compound & space group & system & method & volume [Å³ per atom] & expt. \\
\hline
monoclinic ZrLaBa$_2$O$_6$ & C2/m & P = 4 GPa & SCAN+rVV10 & 16.1 & - \\
tetragonal titanium diselenide & P4$_2$/mnm & - & HSE06 & 22.5 & TiSe2 (P-3m1): volume = 21.80 Å³/atom (diffraction) \\
monoclinic PbP & C2/m & - & vdW-DF3-opt2 & 25.7 & - \\
cubic CuPtRhTa & F$\bar{4}$3m & - & PET-OMat-S (machine-learned potential) & 15.0 & - \\
tetragonal FeLiF$_4$ & I$\bar{4}$ & - & r²SCAN & 24.7 & - \\
hexagonal Al$_3$CoSc$_3$Si$_2$ & P$\bar{6}$2m & - & r2SCAN+rVV10 & 16.3 & - \\
RhGaS & Pmn21 & - & r²SCAN & 16.2 & - \\
orthorhombic Pt$_3$Mo & Pmmn & biaxially strained by +1.6% in the (100) plane & OFR2 & 15.3 & - \\